DFT results

orthorhombic HfTiN₂Cl₂ (Pmm2) by PBE+D3(BJ) -> bulk elastic modulus 46 GPa
cubic cesium lithium molybdate (CsLiMoO₄) (F-43m) by SevenNet-l3i5 (machine-learned potential) -> bulk elastic modulus 32 GPa
CoAl2 (P-3m1) by MEAM (force field) (remark: doubtful: it relaxed to a cell whose proportions differ from the given one's by over 8%) -> bulk elastic modulus 123 GPa
rhombohedral PbSnCl₄ (R-3m) by LDA -> bulk elastic modulus 25 GPa
In4GaAsSb4 (Cm) by MACE-MPA-0 (machine-learned potential) -> bulk elastic modulus 43 GPa
rhombohedral indium antimonide (InSb) (R-3m), external pressure of 2 GPa by GGA-PBEsol -> bulk elastic modulus 64 GPa [observed: InSb (F-43m) at ambient pressure: bulk modulus 48.1 GPa (single crystal, 0 K, ultrasonic pulses)]
Li3Hg (Pm-3m), on the lattice of Ag3Hg by GGA-PBEsol -> bulk elastic modulus 24 GPa
α-cristobalite silica by PET-OMat-S+D3(BJ) (machine-learned potential) -> bulk elastic modulus 17 GPa [observed: bulk modulus 11.5 GPa (α-cristobalite (cristobalite I))]
cubic Mg₃CuO₄ (Pm-3m), with the lattice vectors of Mg₃CdO₄ by GGA-PBEsol -> bulk elastic modulus 90 GPa
tetragonal lithium gallate (LiGaO₂) (P4₁2₁2) by MACE-MPA-0 (machine-learned potential) -> bulk elastic modulus 85 GPa
cubic LuYFe₄ (F-43m) by PET-OMat-S (machine-learned potential) -> bulk elastic modulus 69 GPa
YScP2 (P4/mmm) by GGA-PBEsol -> bulk elastic modulus 96 GPa
Ti2CuAl (P4/mmm) by EAM (force field) (remark: doubtful: it relaxed to a cell whose proportions differ from the given one's by over 8%) -> bulk elastic modulus 103 GPa
Hg3SSeTe (P3m1) by PBE+D3 -> bulk elastic modulus 46 GPa
monoclinic AgInCl₄ (C2/m) by PBE+D3(BJ) -> bulk elastic modulus 19 GPa
tetragonal In₄AsPN₂ (P-42m) by PET-OMAD-S (machine-learned potential) -> bulk elastic modulus 84 GPa
Pb2OS (R-3m) by WC -> bulk elastic modulus 81 GPa
silver (Ag) by LDA -> bulk elastic modulus 139 GPa [observed: bulk modulus 103.6 GPa (single crystal, from (C11+2C12)/3, ultrasonic)]
Mg3ZnSe4 (Pm-3m) by PBEsol+D3(BJ) -> bulk elastic modulus 74 GPa
Mg2STe (R3m) by GGA-PBE -> bulk elastic modulus 42 GPa
orthorhombic CoNiCu (Imm2) by EAM (force field) -> bulk elastic modulus 162 GPa
rock salt scandium phosphide by GGA-PBEsol -> bulk elastic modulus 105 GPa
tetragonal IrCu₇ (P4/mmm) by SevenNet-l3i5 (machine-learned potential) -> bulk elastic modulus 163 GPa
trigonal CdHgTe₂ (P3m1) by PW91 -> bulk elastic modulus 37 GPa
AlGa3B4N4P4 (P-6m2) by PET-OMAD-S+D3(BJ) (machine-learned potential) -> bulk elastic modulus 108 GPa
EuGeSb2 (P3m1) by SevenNet-l3i5 (machine-learned potential) (remark: doubtful: it relaxed to a cell whose proportions differ from the given one's by over 8%) -> bulk elastic modulus 21 GPa
orthorhombic Li₂PtO₂ (Immm) by r²SCAN -> bulk elastic modulus 103 GPa
tetragonal Zn₇S₅Se₂ (I-4m2) by PET-MAD-S 1.6+D3(BJ) (machine-learned potential) -> bulk elastic modulus 73 GPa
ZnCdCo4O8 (F-43m) by CHGNet 0.3.0 (machine-learned potential) -> bulk elastic modulus 121 GPa
cubic iron palladium (FePd) (Pm-3m) by EAM (force field) (remark: not the ground state) -> bulk elastic modulus 170 GPa
Cs2AgYF6 (Fm-3m) by GGA-PBEsol -> bulk elastic modulus 43 GPa
tetragonal Zn₂STe (P-4m2) by PET-OMat-S (machine-learned potential) -> bulk elastic modulus 52 GPa